DFT results

Formula & Symmetry & Case & Method & Remark & Result & measured \\
\hline
Tb$_2$Ba$_3$P$_4$S$_{16}$ & Pbcn & - & LAK & - & E$_f$ -1.39 eV/atom & - \\
Be2SiO4 & R-3 & - & GGA-PBEsol & - & calculated E$_g$ (direct) 5.86 eV & band gap = 8.5 eV (single crystal, 300 K, estimate from VUV reflection and luminescence excitation spectra) \\
AgBiP2S6 & P-1 & - & optB88-vdW & - & cell parameter a 6.468 Å; cell parameter along the b axis 7.222 Å; c 9.662 Å; unit-cell parameter α 92.19 deg; β angle 91.38 deg; γ 95.31 deg & a = 6.383, b = 7.144, c = 9.537 Å (single crystal, 298 K, single-crystal X-ray diffraction, on the paper's own axes) \\
defect chalcopyrite Ga$_2$HgS$_4$ & - & - & rVV10 & - & E$_f$ -0.56 eV/atom & - \\
CrF$_2$ & P2$_1$/c & - & r²SCAN-L & - & calculated E$_g$ (direct) 1.68 eV & - \\
B2 CoTi & Pm-3m & - & DFT-LDA & - & cell volume per atom 12.2 Å³ per atom & - \\
GdNi & Cmcm & - & optB86b-vdW & - & E$_f$ -0.43 eV/atom & formation enthalpy = -60 kJ/mol (298 K, high temperature calorimetry) \\
Th3N4 & R-3m & - & GGA-PBEsol & - & cell parameter a 3.854 Å; c 26.914 Å & a = 3.87, c = 27.39 Å (hexagonal) \\
FeSi-type MnSi & - & - & BEEF-vdW & - & E$_f$ -0.45 eV/atom & formation enthalpy = -60.7 kJ/mol (298 K) \\
ferroelectric NaNO$_2$ & - & - & BEEF-vdW, Reuss's bound, as under hydrostatic pressure & - & K$_0$ 26 GPa & bulk modulus = 21.9 GPa (single crystal, X-ray diffraction in a diamond anvil cell) \\
chalcopyrite ZnSnAs2 & I-42d & on the r2SCAN+rVV10 structure & G₀W₀@r²SCAN, plus r²SCAN's shift by spin-orbit coupling & - & calculated band gap E$_g$ 0.58 eV & band gap = 0.73 eV \\
LBO (LiB$_3$O$_5$) & - & - & r²SCAN & - & calculated E$_g$ (direct) 7.16 eV & band gap = 7.75 eV (298 K, direct) \\
Rh$_2$Lu Laves phase & - & - & LAK & - & cell parameter a 7.530 Å & a = 7.412 Å (C15 Cu2Mg type) \\
alpha-Zn3P2 & P42/nmc & on the r2SCAN structure & HSE & - & calculated band gap E$_g$ 1.21 eV & band gap = 1.5 eV \\
Bi2Mo2O9 & P21/c & on the r2SCAN+rVV10 structure & r²SCAN & of the electrons alone, at long wavelengths & index of refraction 2.25; birefringence magnitude 0.0539 & - \\
hcp Ho & - & - & revTPSS & - & cell volume per atom 30.1 Å³ per atom & volume = 31.12 Å³/atom (diffraction) \\
CrC6O6 & Pnma & - & vdW-DF2 & - & cell parameter a 11.650 Å; cell parameter along the b axis 11.042 Å; c 6.274 Å & a = 11.769, b = 11.092, c = 6.332 Å (diffraction, on the paper's own axes) \\
NbCsB$_2$O$_6$ & Pmn2$_1$ & - & vdW-DF3-opt2 & - & cell volume per atom 14.6 Å³ per atom & volume = 14.58 Å³/atom (diffraction) \\
CdGdCsSe$_3$ & Cmcm & - & revPBE+D3 & - & cell parameter a 4.242 Å; cell parameter along the b axis 15.887 Å; c 11.071 Å & a = 4.278, b = 15.832, c = 11.155 Å (153 K, diffraction, on the paper's own axes) \\
CuBaSF & P4/nmm & - & BEEF-vdW & - & cell parameter a 4.169 Å; c 9.133 Å & a = 4.123, c = 9.033 Å \\
Cs$_3$As & P6$_3$cm & - & r²SCAN & - & cell parameter a 10.851 Å; c 11.253 Å & a = 10.783, c = 11.147 Å (293 K, diffraction) \\
CuF & F-43m & - & GGA-PBE & - & magnetic moment per atom 0.00 μB/atom & - \\
Sm2Mn3Sb4S12 & C2/m & - & PBE+U & 4f levels left out & calculated band gap E$_g$ 1.15 eV & optical gap = 1.5 eV \\
Na6Si3OS8 & P21/c & - & r²SCAN+D4 & - & E$_f$ -1.38 eV/atom & - \\